Cd₃Hg₃S₃Te₂Se in P31m / DFT (PBEsol) (remark: doubtful) / shear modulus (VRH average): 12.25 GPa / polycrystalline Young's modulus (Hill): 33.98 GPa / VRH Poisson's ratio: 0.387 / polycrystalline longitudinal elastic wave velocity vl: 3.171 km/s / speed of sound (shear waves, polycrystal): 1.362 km/s / Debye temperature from elastic constants: 149.7 K
TaNbW₃ in I4mm / MACE-MPA-0 (machine-learned potential) / shear modulus (VRH average): 108.6 GPa / polycrystalline Young's modulus (Hill): 291.4 GPa / elastic stiffness coefficient c11: 505.6 GPa / elastic stiffness coefficient c12: 200.9 GPa / elastic stiffness coefficient c13: 208.5 GPa / elastic stiffness coefficient c33: 520.4 GPa
AlH₃ in Fd-3m / DFT (PBE) / shear modulus (VRH average): 31.97 GPa / polycrystalline Young's modulus (Hill): 73.06 GPa / elastic stiffness coefficient c11: 69.66 GPa / elastic stiffness coefficient c12: 16.25 GPa / elastic stiffness coefficient c44: 36.06 GPa
HfZrN2 in P4/mmm / PET-OMAD-S (machine-learned potential) / shear modulus (VRH average): 145.6 GPa / polycrystalline Young's modulus (Hill): 366.9 GPa / elastic stiffness coefficient c11: 437.1 GPa / elastic stiffness coefficient c12: 224.8 GPa / elastic stiffness coefficient c13: 101.7 GPa / elastic stiffness coefficient c33: 564.8 GPa
BaScAlB₂O₇ in R3 / DFT (PBEsol) / shear modulus (VRH average): 21.58 GPa / polycrystalline Young's modulus (Hill): 59.49 GPa / highest zone-center phonon frequency of the computed cell: 1270 cm-1 / enthalpy of mixing ΔH_mix from the R32 end members BaAl₂B₂O₇ and BaSc₂B₂O₇: 3.862 meV atom⁻¹ / VRH Poisson's ratio: 0.378 / polycrystalline longitudinal elastic wave velocity vl: 6.100 km/s
Mg4Zn4TeSe7 in Pm / PET-OMat-S+D3(BJ) (machine-learned potential) / shear modulus (VRH average): 18.44 GPa / polycrystalline Young's modulus (Hill): 49.49 GPa / highest zone-center phonon frequency of the computed cell: 334.2 cm-1 / enthalpy of mixing ΔH_mix from the P3m1 end members MgZnSe₂ and MgZnTe₂: 21.37 meV atom⁻¹
CdZn₃Se₂Te₂ in Cmm2 / PET-OMAD-S+D3(BJ) (machine-learned potential) / shear modulus (VRH average): 21.18 GPa / polycrystalline Young's modulus (Hill): 56.57 GPa / VRH Poisson's ratio: 0.335 / polycrystalline longitudinal elastic wave velocity vl: 3.825 km/s / speed of sound (shear waves, polycrystal): 1.904 km/s / Debye temperature from elastic constants: 215.7 K
Lu₄O₃S₃ in Pm / MACE-MPA-0 (machine-learned potential) / shear modulus (VRH average): 30.13 GPa / polycrystalline Young's modulus (Hill): 77.34 GPa / highest zone-center phonon frequency of the computed cell: 529.0 cm-1 / VRH Poisson's ratio: 0.283 / polycrystalline longitudinal elastic wave velocity vl: 3.622 km/s / speed of sound (shear waves, polycrystal): 1.991 km/s
YGaAlN₃ in P2₁ / MACE-MPA-0+D3(BJ) (machine-learned potential) / shear modulus (VRH average): 67.39 GPa / polycrystalline Young's modulus (Hill): 177.7 GPa / VRH Poisson's ratio: 0.319 / polycrystalline longitudinal elastic wave velocity vl: 7.154 km/s / speed of sound (shear waves, polycrystal): 3.691 km/s / Debye temperature from elastic constants: 526.8 K
FeCo₄ in I4/mmm / EAM (force field) / shear modulus (VRH average): 52.69 GPa / polycrystalline Young's modulus (Hill): 142.7 GPa / elastic stiffness coefficient c11: 266.7 GPa / elastic stiffness coefficient c12: 73.85 GPa / elastic stiffness coefficient c13: 150.8 GPa / elastic stiffness coefficient c33: 185.1 GPa
In₂Ga₂AsSb₃ in Amm2 / DFT (PBEsol) (remark: doubtful) / shear modulus (VRH average): 25.13 GPa / polycrystalline Young's modulus (Hill): 64.45 GPa / VRH Poisson's ratio: 0.282 / Vickers hardness HV from an empirical formula: 3.795 GPa / polycrystalline longitudinal elastic wave velocity vl: 3.844 km/s / speed of sound (shear waves, polycrystal): 2.118 km/s
TiNbCN in P-6m2 / PET-OMat-S (machine-learned potential) / shear modulus (VRH average): 69.40 GPa / polycrystalline Young's modulus (Hill): 188.0 GPa / elastic stiffness coefficient c11: 271.2 GPa / elastic stiffness coefficient c12: 232.1 GPa / elastic stiffness coefficient c13: 101.3 GPa / elastic stiffness coefficient c33: 536.2 GPa [observed: TiNbCN (alloy, Fm-3m): Young's modulus 460 GPa (sound velocity)]